With WC, we obtain for zinc-blende Si0.5Ge0.5 a computed E_gap of 0.52 eV. Measurements on Si0.5Ge0.5 (alloy, amorphous) find an optical gap of 1.43 eV (film, hydrogenated a-Si,Ge:H, about 50 at.% Ge, magnetron sputtered, Tauc plot).
Calculations on a nanosheet of ordered MoS1.5Se0.5 (P2_1/m) (layer count 2) with PET-MAD-S 1.6+D3(BJ) (machine-learned potential) yield an energy of cleavage of 0.44 J m-2.
Calculations on the Nb4CNS2 (11-20) surface (P-3m1) (6.6 Å thick layer) with GGA-PBE yield a computed E_gap of 0.00 eV.
With PBEsol+D3, we obtain for the Cu (111) surface (8.4 Å thick layer) a computed E_gap of 0.00 eV. Measurements on bulk Cu (Fm-3m) find a band gap of 0 eV (a metal, no gap).
With PBE+D3, we obtain for the In2GaP3 (100) surface (I-4m2) (6.1 Å thick layer) an ionization potential (IP) of 5.12 eV.
Calculations on a nanosheet of SnPbSe2 with GGA-PBE (remark: doubtful: it includes the strain energy of another functional's geometry) yield a formation energy from the elements of -0.45 eV/atom.
Calculations on CsKRb2Zr2F12 (P3m1) with r²SCAN yield an average electron effective mass of 4.37 m_0.
With optB86b-vdW, we obtain for neutral V_Te (site 6 of 6) in CdHg3Zn2Te6 (P3m1) (36 atoms/cell) a computed HOMO-LUMO gap of 0.162 eV.
With vdW-DF-cx, we obtain for a nanosheet of YCl3 (C2/m) (layer count 2) (remark: doubtful) a hole effective mass (harmonic mean over directions) of 2.801 m_0.
Calculations on MgTiO3 (C2/m) with GGA-PBEsol (remark: without LO-TO splitting) yield a highest-frequency Γ mode without LO–TO splitting of 839 1/cm. When MgTiO3 (R-3) is measured, the highest zone-centre phonon is 714 cm⁻¹ (powder, 293 K, Raman spectroscopy).
With GGA-PBE, we obtain for the monoclinic Cr3Te4 (001) surface (18.4 Å thick layer) a computed E_gap of 0.00 eV.
Calculations on Mo substituting for W (next to 10 Si) in W2GeSi3 (Cmmm) (1 in 8) with GGA-PBE (remark: doubtful: it includes the strain energy of another functional's geometry) yield a ΔE_sub of -0.50 eV.
Calculations on neutral H_i in ordered PbTe0.25Se0.75 (Pm-3m) (32-atom host supercell, chemical potentials taken from the elemental phases) with r²SCAN (remark: doubtful: it includes the strain energy of another functional's geometry) yield a defect formation enthalpy ΔHf of 1.56 eV.
Calculations on the CdAl (10-10) surface (R-3m) (5.1 Å thick layer) with GGA-PBEsol yield a mean nearest-neighbor separation of 2.745 Å, a film thickness measured between the outermost atomic centers of 3.134 Å and a shortest interatomic distance of 2.701 Å.
Calculations on P_Se (2-fold site) in Ba3SrH6N2Se12 (P-6) (1 of 12 replaced) with revPBE+D3(BJ) (remark: doubtful: it includes the strain energy of another functional's geometry) yield a ΔE_sub of 0.75 eV.
With PBE+D2, we obtain for the AlN (11-20) surface (9.3 Å thick layer) (remark: doubtful: it includes the strain energy of another functional's geometry) a surface energy of 2.68 J m-2.
With GGA-PBEsol, we obtain for Al2InGa2Sb5 (C2) an average electron effective mass of 0.03 m_0.
Calculations on neutral Ag_S (next to 1 Ag and 3 Al) in AgAl5S8 (F-43m) (28-atom host supercell, chemical potentials taken from the elemental phases) with GGA-PBE yield a defect formation enthalpy ΔHf of 3.93 eV.
Calculations on L10 NiPd (P4/mmm) with GGA-PBE yield a bulk modulus of 176 GPa.
With optB86b-vdW, we obtain for TaW3S8 (Cm) (remark: doubtful) a density of states within about 0.4 eV of the Fermi energy of 0.231 states/eV per atom.
With LDA+SOC, we obtain for RbAu5 (P6/mmm) (remark: doubtful) a density of states within about 0.4 eV of the Fermi energy of 0.237 states/eV per atom.
With PBEsol+D3, we obtain for a nanosheet of ordered AlSe0.5S0.5 (R3m) (layer count 3) (remark: doubtful) an ionization potential (IP) of 5.61 eV.
With HSE03, we obtain for t-HfO2 (biaxially strained by -2% in the (001) plane) a computed largest Eg near the Fermi energy of 5.929 eV and a computed HOMO-LUMO gap of 5.929 eV. As measured, unstrained HfO2 (phase not stated) has a band gap of 5.65 eV (indirect).
With MACE-MPA-0 (machine-learned potential), we obtain for Cu4OS (P-43m) (remark: without LO-TO splitting) a highest-frequency Γ mode without LO–TO splitting of 461 1/cm.